{"formula": "GaNbCGe", "sg": "P3m1, trigonal", "case": "at 1.5 GPa", "xc": "PBEsol", "remark": "doubtful", "cell parameter a [Å]": 3.162, "lattice parameter c [Å]": 14.72}
{"formula": "hexagonal InGaO3", "sg": "P63/mmc, hexagonal", "case": "+1.5% uniaxial strain along [0001]", "xc": "PBEsol", "cell parameter a [Å]": 3.314, "lattice parameter c [Å]": 12.24, "density ρ [g/cm³]": 6.631, "average nearest-neighbor distance [Å]": 1.998, "minimum first-shell coordination distance d_min of O [Å]": 1.913, "distance from O to its farthest first-shell neighbor [Å]": 2.195, "experiment": "unstrained InGaO3 (P63/mmc): a = 3.31, c = 12.039 Å (diffraction)"}
{"formula": "BiSbTe2", "sg": "P3m1, trigonal", "xc": "PBE+D3(BJ)", "cell parameter a [Å]": 4.360, "lattice parameter c [Å]": 23.59, "density ρ [g/cm³]": 7.519, "average nearest-neighbor distance [Å]": 3.060, "minimum first-shell coordination distance d_min of Te [Å]": 3.013, "distance from Te to its farthest first-shell neighbor [Å]": 3.393}
{"formula": "GeSi2N4", "sg": "Pm", "xc": "PBE", "cell parameter a [Å]": 7.785, "unit-cell edge length b [Å]": 2.985, "lattice parameter c [Å]": 7.815, "density ρ [g/cm³]": 3.891, "average nearest-neighbor distance [Å]": 1.757, "conventional-cell β [°]": 119.7}
{"formula": "SnSiGe2", "sg": "Fmm2, orthorhombic", "xc": "PBEsol", "cell parameter a [Å]": 4.127, "unit-cell edge length b [Å]": 9.885, "lattice parameter c [Å]": 10.27, "density ρ [g/cm³]": 4.628, "average nearest-neighbor distance [Å]": 2.459, "minimum first-shell coordination distance d_min of Si [Å]": 2.424}
{"formula": "MgCd2Te3", "sg": "I-4m2, tetragonal", "xc": "PBE", "cell parameter a [Å]": 4.666, "lattice parameter c [Å]": 19.65, "density ρ [g/cm³]": 4.906, "average nearest-neighbor distance [Å]": 2.841}
{"formula": "Ba2ZrTiO6", "sg": "P4mm", "xc": "PBE", "cell parameter a [Å]": 5.810, "lattice parameter c [Å]": 4.249, "density ρ [g/cm³]": 5.902, "average nearest-neighbor distance [Å]": 2.159, "minimum first-shell coordination distance d_min of O [Å]": 1.804, "distance from O to its farthest first-shell neighbor [Å]": 2.151}
{"formula": "CsO3Cl", "sg": "Pnma", "xc": "r2SCAN", "cell parameter a [Å]": 14.02, "unit-cell edge length b [Å]": 6.016, "lattice parameter c [Å]": 5.194, "density ρ [g/cm³]": 3.281, "average nearest-neighbor distance [Å]": 1.820, "minimum first-shell coordination distance d_min of Cs [Å]": 3.142, "experiment": "CsO3Cl (hexagonal, R3m): density 3.57 g/cm³ (298 K)"}
{"formula": "BaPbTi2O6", "sg": "P4/mmm", "case": "+2% biaxial strain in the (110) plane", "xc": "PBE", "cell parameter a [Å]": 4.016, "lattice parameter c [Å]": 8.145, "density ρ [g/cm³]": 6.784, "average nearest-neighbor distance [Å]": 2.170, "minimum first-shell coordination distance d_min of Ti [Å]": 2.003, "distance from Ti to its farthest first-shell neighbor [Å]": 2.070}
{"formula": "HfTi3N4", "sg": "P4/mmm, tetragonal", "case": "+0.5% biaxial strain in the (001) plane", "xc": "PBE", "cell parameter a [Å]": 3.091, "lattice parameter c [Å]": 8.640, "density ρ [g/cm³]": 7.609, "average nearest-neighbor distance [Å]": 2.106, "minimum first-shell coordination distance d_min of Hf [Å]": 2.185, "distance from Hf to its farthest first-shell neighbor [Å]": 2.204}
{"formula": "Cs2HgSe2", "sg": "Pbam, orthorhombic", "xc": "PBEsol", "cell parameter a [Å]": 8.205, "unit-cell edge length b [Å]": 10.29, "lattice parameter c [Å]": 4.727, "density ρ [g/cm³]": 5.198, "average nearest-neighbor distance [Å]": 2.929, "experiment": "a = 8.185, b = 10.33, c = 4.711 Å (100 K, diffraction, on the paper's own axes)"}
{"formula": "MgAl2O4", "sg": "Imma", "xc": "PBEsol", "cell parameter a [Å]": 5.661, "unit-cell edge length b [Å]": 5.729, "lattice parameter c [Å]": 8.062, "density ρ [g/cm³]": 3.614, "average nearest-neighbor distance [Å]": 1.847, "d_min(Al–any atom) [Å]": 1.785, "experiment": "MgAl2O4 (spinel, Fd-3m): density 3.578 g/cm³ (298 K)"}
{"formula": "LiCr3O8", "sg": "Pnnm, orthorhombic", "case": "no spin", "xc": "r2SCAN", "cell parameter a [Å]": 6.133, "unit-cell edge length b [Å]": 8.187, "lattice parameter c [Å]": 5.445, "density ρ [g/cm³]": 3.534, "average nearest-neighbor distance [Å]": 1.691}
{"formula": "BaSrHf2O6", "sg": "P4/mmm, tetragonal", "case": "-1.2% uniaxial strain along [110]", "xc": "PBEsol", "cell parameter a [Å]": 5.801, "lattice parameter c [Å]": 4.142, "density ρ [g/cm³]": 8.077, "average nearest-neighbor distance [Å]": 2.201, "minimum first-shell coordination distance d_min of Sr [Å]": 2.738, "distance from Sr to its farthest first-shell neighbor [Å]": 3.068}
{"formula": "WMo2SnTe8", "sg": "Pm, monoclinic", "case": "at 4 GPa", "xc": "rev-vdW-DF2", "cell parameter a [Å]": 6.293, "unit-cell edge length b [Å]": 3.497, "lattice parameter c [Å]": 13.42, "density ρ [g/cm³]": 8.521, "average nearest-neighbor distance [Å]": 2.765, "average of the 8 shortest interatomic distances from the Mo site [Å]": 2.774}
{"formula": "C15 NaAu2", "xc": "PBEsol", "cell parameter a [Å]": 7.841, "density ρ [g/cm³]": 11.49, "average nearest-neighbor distance [Å]": 2.932, "minimum first-shell coordination distance d_min of Au [Å]": 2.772, "distance from Au to its farthest first-shell neighbor [Å]": 2.772, "experiment": "a = 7.81 Å (Cu2Mg type (C15))"}
{"formula": "rutile SnO2", "sg": "P42/mnm, tetragonal", "case": "+2% uniaxial strain along [001]", "xc": "PBEsol", "cell parameter a [Å]": 4.739, "lattice parameter c [Å]": 3.281, "density ρ [g/cm³]": 6.794, "average nearest-neighbor distance [Å]": 2.057, "minimum first-shell coordination distance d_min of Sn [Å]": 2.057, "distance from Sn to its farthest first-shell neighbor [Å]": 2.089, "experiment": "unstrained SnO2 (P42/mnm): a = 4.74, c = 3.187 Å (powder, room-temperature XRD); unstrained SnO2 (cassiterite, P42/mnm): density 6.95 g/cm³ (single crystal)"}
{"formula": "HoCo4Pb6", "sg": "I-42m, tetragonal", "xc": "PBE", "cell parameter a [Å]": 6.900, "lattice parameter c [Å]": 9.838}
{"formula": "Ga4AlPSb4", "sg": "Cm", "xc": "PBE", "cell parameter a [Å]": 14.23, "unit-cell edge length b [Å]": 4.301, "lattice parameter c [Å]": 10.53, "density ρ [g/cm³]": 4.881, "average nearest-neighbor distance [Å]": 2.574, "conventional-cell β [°]": 119.5}
{"formula": "CoTa2O6", "sg": "P42/mnm, tetragonal", "xc": "PBE+U", "cell parameter a [Å]": 4.799, "lattice parameter c [Å]": 9.199, "experiment": "a = 4.737, c = 9.176 Å (trirutile, 300 K, powder XRD Rietveld refinement)"}
{"formula": "Al2PAs", "sg": "P3m1, trigonal", "case": "at 1 GPa", "xc": "PBE", "cell parameter a [Å]": 3.947, "lattice parameter c [Å]": 12.97, "density ρ [g/cm³]": 3.034, "average nearest-neighbor distance [Å]": 2.407, "minimum first-shell coordination distance d_min of P [Å]": 2.383, "distance from P to its farthest first-shell neighbor [Å]": 2.402}
{"formula": "Mg2Co2ZnO5", "sg": "P1, triclinic", "xc": "PBE+U", "cell parameter a [Å]": 4.275, "unit-cell edge length b [Å]": 5.233, "lattice parameter c [Å]": 5.247}
{"formula": "NbPtSe2Te2", "sg": "P2/m, monoclinic", "case": "at 2 GPa", "xc": "PBE+D3(BJ)", "cell parameter a [Å]": 5.609, "unit-cell edge length b [Å]": 3.651, "lattice parameter c [Å]": 6.730, "density ρ [g/cm³]": 8.452, "average nearest-neighbor distance [Å]": 2.624, "minimum first-shell coordination distance d_min of Te [Å]": 2.680}
{"formula": "TiGeSiO6", "sg": "P2, monoclinic", "xc": "r2SCAN", "cell parameter a [Å]": 5.275, "unit-cell edge length b [Å]": 5.931, "lattice parameter c [Å]": 5.422, "density ρ [g/cm³]": 2.714, "average nearest-neighbor distance [Å]": 1.676, "conventional-cell β [°]": 118.1}